Computed values

ordered K₁.₅Li₀.₅ZnS₂ (space group Imm2), at 5 GPa by GLLB-SC → electron effective mass m* 0.35 m_e
InTe (space group Fm-3m), at 2 GPa by DFT (LDA) → density of states within about 0.2 eV of the Fermi energy 0.427 states/eV per atom
Sn2CGe (space group Pmm2) by DFT-PBEsol → mass density 6.336 g/cm³, average nearest-neighbor distance 2.233 angstrom, lattice parameter along the a axis 3.286 angstrom, unit cell dimension b 4.288 angstrom, lattice constant c 5.991 angstrom
cubic Bi₂Sn₂O₇, +4.5% biaxial strain in the (001) plane, other dimensions held by DFT-PBEsol → average nearest-neighbor distance 2.192 angstrom, minimum distance from Sn to its nearest neighbors 2.118 angstrom, largest Sn–ligand distance in the first coordination shell 2.146 angstrom
MgCd₅Se₃Te₃ (space group P3m1) by DFT-PBEsol → lattice parameter along the a axis 4.442 angstrom, lattice constant c 21.76 angstrom, mass density 5.388 g/cm³, average nearest-neighbor distance 2.695 angstrom, minimum distance from Se to its nearest neighbors 2.630 angstrom, largest Se–ligand distance in the first coordination shell 2.682 angstrom
NaNiF3 (space group Cmcm) by DFT-PBEsol → maximum atom-resolved spin moment 1.642 μ_B; vs lab value: NaNiF3 (orthorhombic, Pnma): ordered moment 2 μB (for Ni, 4.2 K)
ordered Ge₂.₅Si₀.₅N₄ (space group I4̄), -1% biaxial strain in the (001) plane by DFT-r2SCAN → electron effective mass m* 0.27 m_e
ZrNbN₂ (space group P6̄m2) by SCAN → calculated band gap Eg 0.0 eV
ordered HgS₀.₂₅Se₀.₃₇₅Te₀.₃₇₅ (space group Pm) by DFT-PBEsol → average volume per atom 29 A^3/atom
ordered Ba₀.₅Sr₀.₅VS₃ (space group P6̄m2) by DFT-PBE → E_form -1.3 eV/atom
paraelectric CsH₂PO₄ by DFT-r2SCAN → lattice parameter along the a axis 4.918 angstrom, unit cell dimension b 6.294 angstrom, lattice constant c 7.882 angstrom, mass density 3.287 g/cm³, average nearest-neighbor distance 1.468 angstrom, β (conventional cell) 107.8 deg; vs lab value: a = 7.912, b = 6.383, c = 4.88 Å (X-ray diffraction, on the paper's own axes), density 3.2 g/cm³ (monoclinic)
ordered ZnS₀.₅Se₀.₅ (space group P3m1) by HSE06@PBE → calculated band gap Eg 2.4 eV